OsAgCsO₄ in I4̄, same cell size and shape as CsNaOsO₄
functional: r2SCAN+D3(BJ)
calculated minimum direct band gap: 0.967 eV

ordered Sr₀.₅Ca₀.₅O in I4₁/amd
functional: optB88-vdW
calculated minimum direct band gap: 3.452 eV

KBaAs in F-43m
functional: N12-SX
calculated minimum direct band gap: 2.012 eV

Mg3ZnSe4 in P-43m, at 10 GPa
functional: HSE06 hybrid DFT
calculated minimum direct band gap: 3.826 eV

ZrPtSSe3 in P3m1, +1.5% biaxial strain in the (0001) plane
functional: HSE06+D3(BJ)
calculated minimum direct band gap: 0.846 eV
elastic strain energy: 5.497 meV per atom
average in-plane stress (tensile positive): 2.600 GPa

GaIn₃Sc₄O₁₂ in P1̄
functional: HSE06 hybrid DFT
calculated minimum direct band gap: 4.685 eV

NbGaBa₂O₆ in Fm3̄m, -1.5% biaxial strain parallel to (111)
functional: r2SCAN+D3(BJ)-ATM
calculated minimum direct band gap: 3.805 eV

diindium pentatelluride in C2/m, under uniaxial strain of +2.25% in the [010] direction, other dimensions fixed
functional: MS0
calculated minimum direct band gap: 1.196 eV

thortveitite (Sc2Si2O7) in C2/m, -3% biaxial strain in the (100) plane
functional: DD-RSH-CAM
calculated minimum direct band gap: 8.769 eV

SrRaBr₄ in R3̄m, +2% biaxial strain parallel to (0001)
functional: DFT-LDA
calculated minimum direct band gap: 3.948 eV

Mg₂GeSiAs₄ in I4̄, same cell size and shape as Mg₂SnSiAs₄
functional: CAM-B3LYP
calculated minimum direct band gap: 3.983 eV

AlGa₄InAs₆ in P3m1
functional: DFT-LDA
remark: doubtful: the gap is so narrow that the bands may be crossed or inverted
calculated minimum direct band gap: 0.145 eV

Al₃PAsSb in P3m1, +2.4% biaxial strain parallel to (112̄0)
functional: B3PW91
calculated minimum direct band gap: 1.408 eV

RbK2ReO4 in I-4, +0.8% biaxial strain in the (001) plane
functional: r2SCAN meta-GGA
calculated minimum direct band gap: 2.537 eV

Al₅P₂AsSb₂ in R3m
functional: HSE06 hybrid DFT
calculated minimum direct band gap: 1.224 eV

Al₂GaInP₄ in P4̄2m, under uniaxial strain of +2.4% in the [001] direction, other dimensions fixed
functional: DFT-LDA
calculated minimum direct band gap: 1.351 eV

Hg₂Mg₂Se₃Te in R3m
functional: HSE06 hybrid DFT
calculated minimum direct band gap: 0.825 eV

GaInO₃ II
functional: HSE06 hybrid DFT
calculated minimum direct band gap: 3.474 eV
experimental value: GaInO3 (β-Ga2O3 type, C2/m): band gap 3.3 eV (approximate)

ordered Mg₀.₂₅Zn₀.₇₅O in P4̄3m
functional: HSE06 hybrid DFT
calculated minimum direct band gap: 3.039 eV
experimental value: Mg0.25Zn0.75O (alloy, wurtzite, P63mc): band gap 3.8 eV (film, 300 K, optical absorption)

Sn₄SrSe₅ in Immm, -3% axial strain in the [010] direction
functional: HSE06 hybrid DFT
calculated minimum direct band gap: 0.383 eV

magnesium monosulfide in P4₂/mnm, same cell size and shape as MgSe
functional: GW (G0W0@r2SCAN)
calculated minimum direct band gap: 4.730 eV

W₂InScO₈ in P3̄m1
functional: GW (G0W0@r2SCAN)
calculated minimum direct band gap: 6.750 eV

AuCa₂O₂Cl in R3̄m
functional: HSEsol
calculated minimum direct band gap: 4.030 eV

stannite-type SnCdCu₂Te₄
functional: r2SCANh
calculated minimum direct band gap: 0.710 eV

Al₂InN₃ in P3̄m1, +1% axial strain in the [11̄00] direction
functional: HSE06 hybrid DFT
calculated minimum direct band gap: 4.147 eV

AcKTe₂ in P6₃/mmc
functional: DD-PBE0
calculated minimum direct band gap: 3.238 eV

Sc₃Cu₃SiSe₈ in P4̄, -1.2% biaxial strain parallel to (001)
functional: HSE06 hybrid DFT
calculated minimum direct band gap: 2.562 eV
elastic strain energy: 0.666 meV per atom
average in-plane stress (tensile positive): -0.350 GPa

HfSnO₃ in R3m, -4.5% biaxial strain parallel to (0001)
functional: HSE06 hybrid DFT
calculated minimum direct band gap: 3.688 eV

BaP in P6̄2m
functional: r2SCAN+D4
calculated minimum direct band gap: 0.880 eV

CaZnF4 in I41/a
functional: WC
calculated minimum direct band gap: 5.516 eV

BiSBr in P21/m
functional: vdW-DF3-opt1
calculated minimum direct band gap: 1.833 eV
experimental value: BiSBr (Pnma): smallest direct gap 1.97 eV (nanostructure, diffuse reflectance)

dipotassium selenide in Pnma
functional: DD-r2SCANH+SOC
calculated minimum direct band gap: 3.990 eV